- TiSiO4 in Cmmm: DFT-r2SCAN (remark: doubtful) lattice thermal conductivity at 300 K, averaged over x, y and z 26.05 W/m-K, orientation-averaged phonon thermal conductivity at 300 K for isotopically pure material 26.28 W/m-K
- CaMgRh2N2 in Fmmm: DFT-PBEsol mean atomic volume 14 A^3/atom
- ordered Mg3Si0.5Sn0.5 in Amm2: PET-MAD-S 1.6 (machine-learned potential) mean atomic volume 21 A^3/atom
- Ba2ScTaO6 in P4/mmm: HSEsol theoretical minimum direct band gap 4.381 eV; vs measured: Ba2ScTaO6 (Fm-3m): band gap = 4.66 eV (powder, diffuse reflectance)
- RuCo4Al5 in P4/mmm: MACE-MPA-0 (machine-learned potential) softest optical mode frequency at q = 0 (negative if unstable) 93.01 cm-1
- B5PAs3Sb in R3m: DFT-PBEsol (remark: without LO-TO splitting) highest optical phonon frequency at Γ 761 cm-1
- SiC in P42/mnm: DFT-HSE06 a-axis length 5.282 Å, c lattice constant 3.073 Å, ρ 3.106 g/cm^3, average distance from each atom to its closest neighbor 1.857 Å; vs measured: SiC (phase not stated): density = 3.22 g/cm³ (298 K)
- Zr2Ta2C3Si in Imm2: PET-MAD-S 1.6 (machine-learned potential) G_Hill 75.91 GPa, Hill Young's modulus EH 204.4 GPa, ν_VRH 0.346, polycrystalline longitudinal sound velocity 5.869 km s⁻¹, shear sound speed (polycrystalline) 2.847 km s⁻¹, Debye temperature (elastic) 400.2 K
- Ti4InSiN2 in P-6m2: PET-OMat-S (machine-learned potential) heat of formation -1.2 eV atom⁻¹
- Na3AsS4 in I-43m: DFT-PBEsol mean atomic volume 21 A^3/atom
- WZrSi2 in Imm2: DFT-HSE06 density of electronic states g(E) within roughly 0.2 eV on either side of the Fermi level 0.318 states/eV per atom, average band velocity magnitude at EF 5.721 10⁵ m/s
- Cd5SSeTe3 in R3m, ε_[0001] = -0.8%, uniaxial: DFT-r2SCAN strain energy per atom 0.349 meV atom⁻¹, stress along the uniaxial loading direction (positive for tension) -0.440 GPa
- CaF2 in Fm-3m, shear strain of +1.12% between the [110] and [001] directions: DFT-PBEsol strain energy per atom 0.171 meV atom⁻¹, τ 0.368 GPa
- LaCu2InO4 in P-3m1, -3% isotropic strain within the (0001) plane: DFT-PBEsol mean atomic volume 15 A^3/atom
- B1 PbS, ε_[110] = -0.5%, uniaxial: optB88-vdW mean atomic volume 28 A^3/atom; vs measured: unstrained PbS (Fm-3m): volume = 25.86 Å³/atom (120 K, diffraction)
- Li4IClBr2 in I-4: vdW-DF-cx electron effective mass m* 0.43 m0